Calculated properties

magnesium cadmium zinc telluride Mg2CdZn2Te5 in Imm2 by r2SCAN → first-shell Te bond distance (max.) 2.822 Å
In5AlN6 in P31m by WC → computed VBM–CBM gap 0.23 eV
Fe-Mn-Pd-Ni compound FeMnPdNi in Pmmm by PBE → first-shell Mn bond distance (max.) 2.685 Å
YLaSi2O7 in C2 by LDA (remark: doubtful) → harmonic average of the effective mass of holes over crystal directions 2.401 m0
Ba2Fe4P3Br3 in Amm2, +1.5% strain applied along the [100] axis by PBEsol → D(E) averaged from about 0.4 eV below to about 0.4 eV above EF 0.659 states/eV per atom, electron spin polarization in an energy window around EF -30.35 %, highest spin moment of any atom 2.447 μB, energy difference ΔE with respect to the unstrained lattice 0.828 meV per atom, uniaxial stress (+ tensile, − compressive) 0.907 GPa
SiGe in C2/c, pressurized to 1 GPa by r2SCAN → first-shell Si bond distance (max.) 2.392 Å, ΔV/V0 -1.145 %
rock salt zirconium(III) nitride in Fm-3m by LDA → cell volume per atom 11.6 Å³/atom [experimental value: volume 11.99 Å³/atom (diffraction)]
Ti-Ta-Nb-Ru compound TiTa2Nb2Ru5 in P4/mmm, under biaxial strain of +1.5% in the (001) plane by PET-MAD-S 1.6 (machine-learned potential) → cell volume per atom 15.7 Å³/atom
InGaSeS in P3m1 by r2SCAN+D4 → harmonic average of the effective mass of holes over crystal directions 0.286 m0
WMoS2Te2 in P-6m2 by r2SCAN (remark: doubtful: it includes the strain energy of another functional's geometry) → ΔHf -0.43 eV/atom
dibismuth tritelluride, ultrathin sheet by r2SCAN+D3(BJ) → ionization potential 5.61 eV
barium calcium niobium oxide BaCaNb2O6 in P4/mmm by r2SCAN → cell volume per atom 13.3 Å³/atom
auricupride (AuCu3), in the PdCu3 lattice by PW91 → D(E) averaged from about 0.2 eV below to about 0.2 eV above EF 0.277 states/eV per atom, polycrystalline shear modulus in the Voigt-Reuss-Hill approximation 60.51 GPa, aggregate Young's modulus Y (VRH) 165.8 GPa, elastic constant C11 248.5 GPa, elastic constant C12 194.5 GPa, elastic constant C44 103.0 GPa [experimental value: unstrained AuCu3 (Pm-3m): C11 190.7 GPa (single crystal), C44 66.3 GPa (single crystal); unstrained AuCu3 (fcc, Fm-3m): Young's modulus 114.74 GPa (polycrystal); unstrained AuCu3 (fcc, Pm-3m): C12 138.3 GPa (single crystal, ordered)]
hafnium tantalum nitride HfTaN2 in P-3m1 by PBE → min. optical phonon freq. at Γ (imag. as negative) 117.3 1/cm
1T-HfS2 in P-3m1 by PBE → computed VBM–CBM gap 0.83 eV [experimental value: band gap 2.01 eV (CdI2-type layered hexagonal, single crystal, 300 K, optical absorption)]
Pd-Ag compound PdAg3 in I4/mmm, +1.5% strain applied along the [001] axis by PET-OMat-S (machine-learned potential) → energy difference ΔE with respect to the unstrained lattice 0.487 meV per atom, uniaxial stress (+ tensile, − compressive) 0.649 GPa
Ga3AlSb4 in Pmm2, +1.5% uniaxial strain along [010], other dimensions held by HSE06@PBE → computed direct gap Eg,dir 0.814 eV
hafnium zirconium titanium selenide HfZrTiSe6, ultrathin sheet, strained +0.75% along both in-plane axes by LAK → conduction band minimum below the vacuum level 5.17 eV
NbReS2Se2 in P3m1 by PET-OMAD-S (machine-learned potential) (remark: doubtful: it includes the strain energy of another functional's geometry) → ΔHf -0.62 eV/atom
Pd-Fe compound Pd3Fe in C2/m by PBEsol → mean distance d_avg of the 12 nearest atoms from the Pd site 2.709 Å
Nb4AsP3 in Pmm2, +1.5% strain applied along the [010] axis by PBE (remark: doubtful) → D(E) averaged from about 0.2 eV below to about 0.2 eV above EF 0.139 states/eV per atom
nickelous oxide, ultrathin sheet, -0.8% in-plane uniaxial strain perpendicular to the shortest lattice vector by rigid-ion Morse (force field) → energy difference ΔE with respect to the unstrained lattice 0.971 meV per atom, uniaxial stress (tension positive) -0.973 N/m
LiCoP2O7 in P1 by PBE+U → highest spin moment of any atom 3.160 μB
Ba2BiSbO6 in Fm-3m, under biaxial strain of +2.4% in the (001) plane by PBE → me* 0.31 m0